Calculated properties

Ba (Im3̄m)
functional: LDA (VWN)
density of states within about 0.4 eV of the Fermi level: 1.411 states/eV per atom

(111)-oriented Al surface, slab thickness = 14.0 Å
functional: GGA-PBEsol
work function: 4.07 eV
expt.: work function 4.26 eV ((111) face)

C₃Ta₂Ti (Immm), neutral C vacancy (site 2 of 2), 30-site supercell
functional: GGA-PBEsol
density of states within about 0.4 eV of the Fermi level: 0.304 states/eV per atom

(001)-oriented AsFe₂ surface (P4/nmm), slab thickness = 11.6 Å
functional: r²SCAN
remark: doubtful: it includes the strain energy of another functional's geometry
surface energy: 0.52 J/m²

BPS₄ (I4̄)
functional: GGA-PBEsol
bulk modulus: 39 GPa

C₃Si₁₃ (Pm), neutral Cu interstitial, 32-atom supercell, Si-rich conditions
functional: GGA-PBE
formation energy: 0.68 eV

(112̄0)-oriented ordered In₀.₇₅Ga₀.₂₅P surface (R3m), slab thickness = 10.2 Å
functional: GGA-PBEsol
mean distance to the nearest neighbour: 2.456 Å
distance between the film's outermost nuclei: 8.829 Å
shortest distance between two atoms: 2.315 Å

O₂Si (P1), Sb incorporated on the Si sublattice (site 3 of 4), 1/8 substitution
functional: r²SCAN
calculated widest gap near the Fermi level: 3.263 eV
calculated gap between filled and empty levels: 1.245 eV
expt.: undoped O2Si (phase not stated): band gap 9.0 eV (300 K)